First-principles data

formula; space group; theory; result; experiment
C8H11N3O3S; P-1; r²SCAN+rVV10; formation energy per atom -0.3 eV per atom; -
trigonal Zr2O; P-3m1; r2SCAN meta-GGA; "absorption cross section per unit volume of a small sphere in water from 400 to 700 nm 18 μm²/μm³; absorption cross section per unit volume of a small sphere in water from 700 to 1350 nm 4.8 μm²/μm³"; -
LiV3Cl8; R-3m; r²SCAN+U+rVV10; "Drude plasma energy ħΩ_p 0.38 eV; Fermi velocity v_F (rms) 0.79 ×10⁵ m/s; ρ_0λ product 300 ×10⁻¹⁶ Ω m²; lowest Drude plasma frequency 0.27 eV; ω_p,max 0.42 eV; resistivity–mean free path product along the best axis 259 ×10⁻¹⁶ Ω m²"; -
tetragonal Y6CuAl2; P4_2/mnm; r2SCAN meta-GGA; "EFG V_zz (Cu) 0.71 ×10²¹ V/m²; η of the EFG at Cu 0.94; Cu quadrupolar coupling constant C_Q (absolute value) 3.80 MHz; highest ν_NQR(Cu) 2.16 MHz; EFG V_zz (Al) -0.61 ×10²¹ V/m²; η of the EFG at Al 0.04"; -
monoclinic Li3Y2NpSe6; C2/m; r2SCAN meta-GGA; "effective valence band density of states (300 K) 8.5e+19 cm⁻³; energy offset ΔE to the next same-spin valence band 0.00 eV; energy separation between the spin-up and spin-down valence-band maxima 1.09 eV"; -
rhombohedral MgHgO2; R-3m; r2SCAN meta-GGA; "average Bader volume per Mg atom 4.8 Å³; average Bader volume per Hg atom 20.1 Å³; average Bader volume per O atom 14.2 Å³"; -
C14H12ClIN2O3; P-1; r²SCAN+rVV10 shifted to the HSE06 gap; "photon energy at which the direct absorption coefficient reaches 1 μm⁻¹ 4.08 eV; calculated excess of the optical onset over the energy gap 0.09 eV; photon energy at which the direct absorption coefficient reaches 10 μm⁻¹ 4.21 eV; coefficient of direct absorption for 589 nm light 0.00 per μm; ideal solar cell efficiency η (thickness L = 0.5 μm, direct absorption) 0.0 %"; -
rhombohedral Ca4La; R-3m; r2SCAN meta-GGA; B_0 19 GPa; -
cubic Eu3InO; Pm-3m; r²SCAN+rVV10; "number of electrons in occupied 5d states per Eu atom 1.4; occupied Eu 5d band center relative to the Fermi level -2.14 eV; number of electrons in occupied 4f states per Eu atom 6.8; occupied Eu 4f band center relative to the Fermi level -0.36 eV; number of electrons in occupied 5s states per In atom 1.1; occupied In 5s band center relative to the Fermi level -5.10 eV"; -
Ca2BN2F; Pnma; r2SCAN meta-GGA; "effective mass of holes in the b direction 0.93 m0; effective mass of holes in the a direction 1.5 m0; hole mass parallel to the c-axis 1.9 m0"; -
CaSnO3; R-3; r2SCAN meta-GGA; "first-order pressure coefficient of the electronic gap 43.5 meV/GPa; calculated band-gap deformation potential dE_g/d ln V -5.84 eV; calculated dE_g^dir/d ln V -6.55 eV; hydrostatic bulk modulus 134 GPa"; CaSnO3 (Pnma): bulk modulus = 163 GPa (high-pressure diffraction)
orthorhombic Sc3Ga3Al2; Cmcm; r2SCAN meta-GGA; "interband part of Im ε(ω) at a photon energy of 0.5 eV 78; interband part of Im ε(ω) at a photon energy of 0.75 eV 49; interband part of Im ε(ω) at a photon energy of 1 eV 34; interband part of Im ε(ω) at a photon energy of 1.25 eV 28; interband part of Im ε(ω) at a photon energy of 1.5 eV 22; interband part of Im ε(ω) at a photon energy of 2 eV 19"; -
orthorhombic TlPbInF6; Imma; r2SCAN meta-GGA; "EFG V_zz (Tl) 4.10 ×10²¹ V/m²; η of the EFG at Tl 0.27; EFG V_zz (Pb) -21.9 ×10²¹ V/m²; η of the EFG at Pb 0.74; EFG V_zz (In) 13.7 ×10²¹ V/m²; η of the EFG at In 0.08"; -
monoclinic Ti3Nb4Mo2; C2/m; r2SCAN meta-GGA; single-crystal elastic constant C46 7.7 GPa; -
La2Rh3SnGe4; P-4m2; r2SCAN meta-GGA; "number of electrons in occupied 5s states per Sn atom 1.2; occupied Sn 5s band center relative to the Fermi level -8.21 eV; number of electrons in occupied 5p states per Sn atom 2.5; occupied Sn 5p band center relative to the Fermi level -4.08 eV; number of electrons in occupied 4s states per Ge atom 1.3; occupied Ge 4s band center relative to the Fermi level -8.98 eV"; -
Au2AgIn; Pmmn; r2SCAN meta-GGA; "ε_1 at 633 nm -13; imaginary permittivity ε″ at 633 nm 12"; -
trigonal Tc2H; P-3m1; r2SCAN meta-GGA; worst-axis resistivity scaling figure of merit ρ_0 × λ 7.33 ×10⁻¹⁶ Ω m²; -
tetragonal Ca2Pd4ZnSn3; P-4m2; r2SCAN meta-GGA; "absorption cross section per unit volume of a small sphere in water from 400 to 700 nm 35 μm²/μm³; absorption cross section per unit volume of a small sphere in water from 700 to 1350 nm 4.6 μm²/μm³"; -
monoclinic CaRh2Bi2; P2_1/m; r2SCAN meta-GGA; Fermi-level DOS including spin-orbit effects 0.59 per eV per atom; -
orthorhombic BaZn2Al4; Cmmm; r2SCAN meta-GGA; B_0 56 GPa; -
Ag2In2SiS6; Cc; GW (G₀W₀@r²SCAN); calculated bandgap energy 2.3 eV; band gap = 2.0 eV (monoclinic)
CuSO4·5H2O; P-1; r²SCAN+U+rVV10; "nearest-neighbour H–O distance 0.97 Å; nearest-neighbour S–O distance 1.48 Å; nearest-neighbour Cu–O distance 1.92 Å"; -
Ni8Pt2Cu; C2/m; r2SCAN meta-GGA; "spontaneous magnetization 0.60 T; P(E_F) -70 %"; -
Cs2CrCl5·4H2O; C2/c; r²SCAN+U; "number of electrons in occupied 5p states per Cs atom 6.0; normalized first moment of the occupied Cs 5p projected density of states about the VBM -5.97 eV; number of electrons in occupied 3d states per Cr atom 4.1; normalized first moment of the occupied Cr 3d projected density of states about the VBM -1.87 eV; number of electrons in occupied 2p states per O atom 5.0; normalized first moment of the occupied O 2p projected density of states about the VBM -4.81 eV"; -